Calculated properties

## CoP (space group Pnma)
BEEF-vdW results
bulk modulus: 185 GPa

## calcite-type ferrous carbonate
HSE06 hybrid DFT results
electronic permittivity: 3.17

## Na₂Zn₃(SeO₃)₄ (space group C2/c, No. 15)
r2SCAN meta-GGA results
lattice constant a: 12.209 Å
lattice constant b: 6.704 Å
lattice constant c: 14.573 Å
cell angle β: 90.20 degrees

## BaHo2CuO5 (space group Pnma)
HSE06 hybrid DFT results
remark: 4f moments left out
spin moment of Cu: 0.71 μB

## Mn3Al2Si3O12 (space group Ia-3d)
optB86b-vdW results
volume: 10 Å³/atom
observed: volume 9.83 Å³/atom (293 K, diffraction)

## kyawthuite (bismuth antimonate)
revPBE results
volume: 14 Å³/atom
observed: volume 12.86 Å³/atom (293 K, diffraction)

## tetragonal bismuth oxide bromide (space group P4/nmm, No. 129)
r²SCAN+rVV10, corrected for spin-orbit coupling results
computed least direct gap: 2.34 eV
observed: smallest direct gap 3.0 eV (293 K, optical absorption)

## rocksalt hafnium monocarbide (space group Fm3̄m, No. 225)
r²SCAN, Reuss's bound at 300 K results
bulk modulus: 239 GPa
observed: bulk modulus 242 GPa (B1 NaCl, 298 K)

## Ce3Ga3Ge2O10S3 (space group P-62c), on the r2SCAN structure
HSE06 hybrid DFT results
computed least direct gap: 3.17 eV

## YIG garnet
r²SCAN0 results
Debye temperature: 587 K
observed: Debye temperature 562 K (garnet, from elastic constants)

## barium copper sulfur fluoride (BaCuSF) (space group P4/nmm, No. 129), at the r2SCAN geometry
r²SCANh results
computed band gap: 2.6 eV
observed: band gap 3.2 eV (P4/nmm, 298 K, bulk, undoped)

## samarium orthoaluminate perovskite
HSE06 hybrid DFT results
elastic constant C33: 402 GPa
elastic constant C44: 150 GPa
elastic constant C66: 156 GPa

## Bi₆Cu₃S₁₀I (space group Pnma, No. 62)
rev-vdW-DF2 results
formation energy: -0.4 eV/atom

## B1 lithium chloride
r2SCAN meta-GGA results
longitudinal speed of sound: 5.63 km/s
transverse speed of sound: 3.37 km/s
Debye temperature: 433 K
observed: longitudinal speed of sound 5.17 km/s (rock salt, 300 K, Hill average of measured single-crystal constants, ultrasonic pulse), transverse speed of sound 3.058 km/s (298 K), Debye temperature 422 K

## half-Heusler hafnium nickel tin (space group F4̄3m, No. 216)
r²SCAN+D4 results
elastic constant C33: 270 GPa
elastic constant C44: 82.3 GPa
elastic constant C66: 82.3 GPa

## RbPSe6 (space group Pca21), on the r2SCAN+rVV10 structure
G0W0@r²SCAN results
computed band gap: 3.0 eV

## CeWO₄Cl (space group Pc, No. 7)
B3LYP results
computed least direct gap: 3.44 eV

## α-germanium monoselenide
PBE+D3 results
remark: D3 may have made this false
lattice constant a: 10.953 Å
lattice constant b: 3.875 Å
lattice constant c: 4.434 Å
observed: a = 10.833, b = 3.836, c = 4.395 Å (orthorhombic alpha-GeSe, single crystal, 250.7 K, Pnma setting, single-crystal XRD, on the paper's own axes)

## awaruite (FeNi₃)
MS2 results
spin moment of Fe: 3.05 μB
spin moment of Ni: 0.86 μB
observed: ordered moment 2.97 μB (for Fe, neutron diffraction), ordered moment 0.62 μB (Cu3Au type (L1_2), for Ni, 298 K, neutron diffraction and magnetization)

## DyVO4 (space group I41/amd)
HSE06+D3 results
volume: 13 Å³/atom
observed: volume 13.42 Å³/atom (diffraction)

## AlB2-type TaB2 (space group P6/mmm)
r²SCAN+rVV10 results
formation energy: -0.7 eV/atom
observed: formation enthalpy -50.2 kcal/mol

## δ-cesium lead triiodide
r²SCAN+D3 results
computed least direct gap: 2.91 eV

## AlB2-type chromium diboride
revPBE+D3 results
remark: in its own antiferromagnetic order
magnetic moment: 0.0 μB/atom

## FeTe₂O₅Br (space group P2₁/c, No. 14)
PBE+U results
spin moment of Fe: 3.84 μB
observed: ordered moment 4.02 μB (single crystal, for Fe, amplitude of incommensurate modulated moment, combined 1.8 K and 5 K data, neutron diffraction)